DFT-HSE06 gives Sn$_6$Si$_5$C (Cm, #8) a density of states within about 0.4 eV of the Fermi level of 0.085 states/eV per atom. DFT-r2SCAN predicts that neutral $\mathrm{Va_{Pd}}$ in Ta$_3$Pd$_2$ (I4/mmm, #139) (supercell size: 25 atoms) has a density of states within about 0.4 eV of the Fermi level of 0.727 states/eV per atom. SCAN+rVV10 predicts that $\mathrm{Sc_{Zr}}$ (3-fold site) in Zr$_3$AlC$_2$ MAX phase (P6$_3$/mmc, #194) (with 4.17% scandium) has a density of states within about 0.4 eV of the Fermi level of 0.284 states/eV per atom. Experiment gives MnCoGe (P63/mmc) an ordered moment of 2.4 μB (hexagonal Ni2In-type, for Mn, NMR). HSEsol gives MnCoGe (P6$_3$/mmc, #194) a density of states within about 0.4 eV of the Fermi level of 0.257 states/eV per atom, a spin polarisation near the Fermi level of -3.20 % and a largest spin moment on one atom of 3.745 μB. DFT-HSE06 gives La3Sb2S (P-3m1) a density of states within about 0.4 eV of the Fermi level of 0.273 states/eV per atom. DFT-r2SCAN predicts that Pd$_3$NiSi$_4$ (Pm, #6) has a density of states within about 0.4 eV of the Fermi level of 0.281 states/eV per atom. DFT-PBEsol gives La$_2$Cu$_4$Zn$_3$Ga (P$\bar{4}$m2, #115) a density of states within about 0.4 eV of the Fermi level of 0.650 states/eV per atom. DFT-r2SCAN gives $\mathrm{P_{S}}$ (site 3 of 4) in ZrVS$_4$ (Pc, #7) (sublattice concentration 1/16) a density of states within about 0.4 eV of the Fermi level of 0.255 states/eV per atom, a spin polarisation near the Fermi level of 68.54 %, a net spin moment of the cell of 3.061 μB and a largest spin moment on one atom of 1.333 μB. DFT-r2SCAN gives neutral $\mathrm{Al_{Zr}}$ in Zr$_3$CoPtNiAl$_3$ (P3, #143) (supercell size: 27 atoms) a density of states within about 0.4 eV of the Fermi level of 0.463 states/eV per atom. rev-vdW-DF2 predicts that $\mathrm{Ta_{Hf}}$ in HfCrSi (Pnma, #62) (sublattice concentration 1/8) has a density of states within about 0.4 eV of the Fermi level of 0.756 states/eV per atom. vdW-DF3-opt2 gives PdCu$_2$Al$_3$ (P4/mmm, #123) a density of states within about 0.4 eV of the Fermi level of 0.226 states/eV per atom. DFT (LDA) gives neutral $\mathrm{La_{i}}$ in MgLa$_2$Rh$_4$Si$_3$ (P$\bar{4}$m2, #115) (supercell size: 30 atoms) a density of states within about 0.4 eV of the Fermi level of 0.546 states/eV per atom.